First-principles data

When S₃Sb₂ (space group P2₁/m, #11) is calculated with r2SCAN+rVV10, the formation enthalpy is -0.29 eV/atom. As measured, S3Sb2 (amorphous) has a formation enthalpy of -35.2 kcal/mol (298 K, orange form). When LiLuSe₂ (space group R3̄m, #166) is calculated with r2SCAN+rVV10, the magnetization M is 0.00 μB/atom. When Ba₂CdHg₄In (space group R3̄m, #166) is calculated with r2SCAN, the density is 9.26 g cm⁻³, the decomposition energy ΔEd (compound minus competing phases) is 44 meV per atom, the cohesion energy is 1.62 eV/atom and the Fermi-level density of states is 0.56 per eV per atom. When La2NiGaO6 (space group P21/c) is calculated with r2SCAN+U, the magnetization M is 0.10 μB/atom. We ran r2SCAN on beta-Cr₂N (NM calculation) and found that its V/N is 9.5 A^3/atom. Measurements on Cr2N (P-31m) find a volume of 9.97 Å³/atom (diffraction). We ran PBEsol+DMFT at 600 K, paramagnetic on Mn2O3 (space group Ibca) (double counting: following, kelvin: 600) and found that its DMFT band gap in the paramagnetic phase is 1.1 eV, its largest PM-state long-lived site magnetic moment along one axis calculated with DMFT is 3.9 μ_B and its largest DMFT instantaneous local moment m_inst along the spin quantisation axis is 4.00 μ_B. In experiments on Mn2O3 (ζ, perovskite, P-1), the band gap is 0.45 eV (direct). We ran r2SCAN on Ba₃Nb₂O₁₂Ru₂ (space group P4/mmm, #123) and found that its formation enthalpy is -2.51 eV/atom. When Al₂LuO₆Y (space group P2₁/m, #11) is calculated with G0W0 with the Bethe-Salpeter equation (from r2SCAN), the theoretical optical bandgap at the G0W0/BSE level is 7.83 eV, the lowest zero-momentum exciton energy EX (G0W0/BSE) is 7.88 eV and the theoretical exciton binding energy included in the optical gap is 0.86 eV. When reidite (O₄SiZr) (space group I4₁/a, #88) is calculated with r2SCAN, the magnetization M is 0.00 μB/atom. When AuLaPb (space group P6₃/mmc, #194) is calculated with r2SCAN, the density is 10.82 g cm⁻³, the decomposition energy ΔEd (compound minus competing phases) is 101 meV per atom, the cohesion energy is 4.17 eV/atom and the Fermi-level density of states is 0.18 per eV per atom. When Pt₃S₂Zn₂ (space group R3̄m, #166) is calculated with r2SCAN, the formation enthalpy is -0.42 eV/atom. We ran r2SCAN+rVV10 on Cl₅O₄Re₂ (space group P1, #1) and found that its formation enthalpy is -1.25 eV/atom. When elpasolite Cs2NaLaBr6 (space group Fm-3m) is calculated with HSEsol, the formation enthalpy is -2.03 eV/atom. When F₆FeOSb (space group Imma, #74) is calculated with r2SCAN+U, the magnetization M is 0.00 μB/atom. We ran an optimally tuned hybrid with spin-orbit coupling on Th2N2S (space group P-3m1) and found that its theoretical band-gap energy is 2.29 eV. When rhombohedral Al₈Mn₅ is calculated with r2SCAN, the maximum local moment m_max is 3.19 μ_B, the magnetic polarization J is 0.00 T, the magnitude of the spin polarisation P at the Fermi energy is 0.0 % and the energetic preference for ferromagnetism over the lowest-lying alternative ordering is -30 meV per magnetic atom. When Na3Pb5 (space group I4122) is calculated with r2SCAN, the density is 7.98 g cm⁻³, the decomposition energy ΔEd (compound minus competing phases) is 23 meV per atom, the cohesion energy is 2.36 eV/atom and the Fermi-level density of states is 0.41 per eV per atom. When Cl₆LiNiW (space group P222₁, #17) is calculated with r2SCAN+U+rVV10, the maximum local moment m_max is 1.93 μ_B and the magnetic polarization J is 0.29 T. We ran r2SCAN+rVV10 on F₂O₆P₂Th (space group P2₁/c, #14) and found that its B0 is 37 GPa. We ran r2SCANh on AlBaGeH (space group P3m1, #156) and found that its theoretical band-gap energy is 1.40 eV. We ran HSE06 on Al₂BeO₄ (space group P3̄m1, #164) and found that its theoretical band-gap energy is 8.36 eV. Measurements on Al2BeO4 (chrysoberyl, Pnma) find a band gap of 9.0 eV (single crystal). We ran r2SCAN on Lu2InC (space group P63/mmc) and found that its elastic shear modulus is 54 GPa and its elastic modulus (E) is 132 GPa. When AuNi₂Sn₄ (space group R3̄m, #166) is calculated with r2SCAN, the density is 9.51 g cm⁻³, the decomposition energy ΔEd (compound minus competing phases) is -8 meV per atom, the cohesion energy is 3.86 eV/atom and the Fermi-level density of states is 0.36 per eV per atom. We ran r2SCANh on K2NaGaH6 (space group Fm-3m) and found that its theoretical band-gap energy is 2.10 eV.